First-principles data

At the PBE+U level, Re2VSr4O12 (R-3, no. 148) shows a volume of 13.0 Å³/atom.

According to rigid-ion Morse (force field), SnTiSr2O6 (P4mm, no. 99) (+2.25% biaxial strain parallel to (001)) (remark: doubtful) has a volume of 13.1 Å³/atom.

According to MACE-MPA-0 (machine-learned potential), In2GaP3 (Imm2) has a volume of 24.7 Å³/atom.

According to PET-OMAD-S (machine-learned potential), ordered Cs0.5Na0.5GeBr3 (Pm, no. 6) has a volume of 32.9 Å³/atom.

According to SevenNet-0+D3(BJ) (machine-learned potential), PtSn2S5Se (Cm, no. 8) has a volume of 20.8 Å³/atom.

At the rigid-ion Morse (force field) level, SnGeO4 (Cmmm) (+1.5% biaxial strain in the (001) plane) shows a volume of 10.9 Å³/atom.

According to PBE+D3(BJ), ReMoS3Se (P3m1, no. 156) (-1% biaxial strain parallel to (0001)) has a volume of 17.3 Å³/atom.

At the PBE+D3(BJ) level, ordered W0.5Mo0.5S1.5Se0.5 (P3m1, no. 156) shows a volume of 17.9 Å³/atom.

According to DFT-LDA, hcp Cd has a volume of 20.4 Å³/atom. Measurements on Cd (P63/mmc) find a volume of 21.59 Å³/atom (diffraction).

At the DFT (PBE) level, Nb3HfSi4 (Pm, no. 6) (ε_[100] = -1.2%, uniaxial) shows a volume of 15.9 Å³/atom.

According to SCAN, 3C-SiC (F-43m, no. 216) (ε_[001] = -0.5%, uniaxial) has a volume of 10.3 Å³/atom. Measurements on unstrained SiC (F-43m) find a volume of 10.35 Å³/atom (diffraction).

According to r2SCAN meta-GGA, GaCdCuO3 (P3m1, no. 156) has a volume of 11.1 Å³/atom.

At the SevenNet-0+D3(BJ) (machine-learned potential) level, ordered Ga1.5Al0.5O3 (Cm, no. 8) (ε_[001] = +1%, uniaxial) shows a volume of 10.4 Å³/atom.

According to DFT (PBE), Mo4Ta2CN5 (P3m1, no. 156) has a volume of 10.5 Å³/atom.

At the DFT-LDA level, WSO6 (P6/mmm) shows a volume of 12.5 Å³/atom.

According to MACE-MPA-0 (machine-learned potential), rhombohedral LaAlO3 (R-3c) has a volume of 11.2 Å³/atom. When it is measured, the volume is 10.85 Å³/atom (diffraction).